compound	space group	case	method	elastic shear modulus [GPa]	Young's modulus [GPa]	measured
Bi2ClF5	Immm	-	r2SCAN+rVV10	33	88	-
NaSbTeO6	P-31c	-	DFT (r2SCAN)	36	91	-
CaY2O2	I4/mmm	-	DFT (r2SCAN)	24	62	-
Na4Pt3O8	R-3m	-	DFT (r2SCAN)	34	91	-
AgSn3Te4	P2/c	-	r2SCAN+rVV10	20.8	55	-
aluminium phosphate	P21	-	DFT (r2SCAN)	20	43	AlPO4 (berlinite, P3121): shear modulus = 33 GPa (298 K, isotropic average, constant electric field)
rhombohedral Sb2Te3	R-3m	-	r2SCAN+rVV10	20.2	49.8	shear modulus = 18 GPa (polycrystal, 300 K, resonant ultrasound), Young's modulus = 45 GPa (polycrystal, 300 K, resonant ultrasound)
w-boron nitride	P63mc	-	DFT (r2SCAN)	405	903	BN (cubic, F-43m): shear modulus = 405 GPa (polycrystal, 298 K); BN (hexagonal, P63/mmc): Young's modulus = 85.5 GPa (ceramic, 298 K, hot-pressed, parallel to pressing direction)
Na4Mg(SCN)6	P-31c	-	DFT (r2SCAN)	9	22	-
CaMn2SnO6	R3	-	r2SCAN+U	65	170	-
V25O32	P1	-	r2SCAN+U	88.3	227	-
Sc3CoP2	Pnma	-	DFT (r2SCAN)	73	181	-
Ni5GeO4(BO3)2	Pnma	-	r2SCAN+U	88	230	-
ferroelectric lithium tantalate	-	-	r2SCAN+U	92.8	226	shear modulus = 92.02 GPa (trigonal, 298 K, Hill average of measured adiabatic single-crystal elastic constants), Young's modulus = 200 GPa (approximate value)
D03 Fe3Ga	-	-	DFT (PBEsol)	74	198	-
CrB-type tantalum monoboride	-	-	DFT (r2SCAN)	228	547	-
Ge3Te2S	P-3m1	-	r2SCAN+rVV10	47	112	-
ScP5	P21/m	-	r2SCAN+rVV10	54	132	-
KSi2O3N	P6322	-	DFT (r2SCAN)	54	131	-
wurtzite gallium nitride	P63mc	-	DFT (r2SCAN)	114	287	shear modulus = 121 GPa (hexagonal, Voigt average of measured single-crystal stiffnesses), Young's modulus = 323 GPa (single crystal, 298 K)
HfCoGe	Pnma	no spin	DFT (r2SCAN)	95.5	243	-
Na3Au2Sn	Fmm2	-	DFT (r2SCAN)	10.2	28	-
Ce2Ru2Pb	Cmmm	-	DFT (r2SCAN)	33	88	-
V3Fe	Fm-3m	-	DFT (r2SCAN)	68	175	-